Formula, Space group, System, observed, Method, Remark, Net magnetic moment [μB/atom]
rhombohedral BaSb₂Cr₂O₈, R-3, -, -, PBE+U, -, 0.5
tetragonal RuNbO₄, I-4m2, -, -, AM05, -, 0.1
hexagonal Sc₂Ni₂N₃Br₃, P-6m2, on the lattice of Sc2Ni2N3Cl3, -, PBE, -, 0.1
tetragonal Fe₂PdZn, P4/mmm, -, -, rVV10, not the ground state, 0.0
rhombohedral Fe₃Co₂O₅, R-3m, -1.5% uniaxial strain along [0001], -, PBEsol, doubtful, 1.8
hexagonal yttrium orthoferrite (YFeO₃), P6₃/mmc, -, -, HSE06, not the ground state, 1.0
orthorhombic Fe₂CoPt, Immm, -, -, PBE, -, 1.9
CuFeCl₄, -, "free-standing 2D crystal, +1% biaxial strain in its plane", -, WC, -, 0.8
hexagonal VBi₆P₄, P6₃mc, -, -, PBE, -, 0.0
tetragonal TiNbCu₃, I4mm, -, -, PBEsol, -, 0.0
L10 NiFe, -, +0.5% biaxial strain in the (001) plane, "unstrained NiFe (alloy, Fm-3m): saturation moment per atom 1.64 μB (magnetic induction)", PBEsol, -, 1.6
γ-sodium ferrite, -, -, "NaFeO2 (R-3m): saturation moment per atom 1.25 μB (in a saturating field, pulsed-field magnetization to 25 T)", r²SCAN, -, 0.0
rhombohedral ScBiMn₂O₆, R3, "+3.6% uniaxial strain along [0001], other dimensions held", -, PBE, -, 0.8
cubic manganese sulfide (MnS), Fm-3m, -, -, LDA, not the ground state, 2.1
VSn2Se6, P-3m1, +1.12% shear strain between [11-20] and [0001], -, PBE+D3(BJ), -, 0.1
cubic CuPtMn₂, F-43m, -, -, PBE, not the ground state, 1.8